DFT results

Task: estimate the DFT-PBEsol result for NaBiS2 (space group I4_1/amd, #141) ((001)-plane biaxial strain: -1%).
Answer: mean atomic volume 22.6 Å³/atom

Q: What does PW91 give for rock-salt AlN?
A: The calculated lowest direct bandgap is 5.402 eV.
Measurements on AlN (F-43m) find a smallest direct gap of 5.93 eV (film, spectroscopic ellipsometry).

Task: estimate the HSE06@PBE result for GaP (space group R-3m, #166) ((10-10)-plane biaxial strain: -0.8%).
Answer: calculated E_gap 1.47 eV
In experiments on GaP (F-43m), the band gap is 2.24 eV (p-type).

Q: What does PBE+U give for Eu2Mn9Ru3As7 (space group P-6, #174)?
A: The mean atomic volume is 15.0 Å³/atom.

Q: What does DFT (LDA) give for GeO (space group Cmc2_1, #36)?
A: The mean atomic volume is 13.7 Å³/atom.

Q: What does PET-MAD-S 1.6 (machine-learned potential) give for Na2PtO3 (space group Fddd) (-3% biaxial strain in the (001) plane, other dimensions held)?
A: The E_strain is 16.81 meV/atom and the average in-plane normal stress (+ tensile, − compressive) is -8.710 GPa.

Task: estimate the AM05 result for ZrSi (space group Cmmm, #65).
Answer: N(E) within ~0.2 eV of E_F 0.486 states/eV per atom and ⟨v_F⟩ 4.335 10⁵ m/s

Q: What does LAK give for SrAgMnAs2 (space group I-4m2, #119)?
A: The net magnetization is 0.80 Bohr magnetons per atom.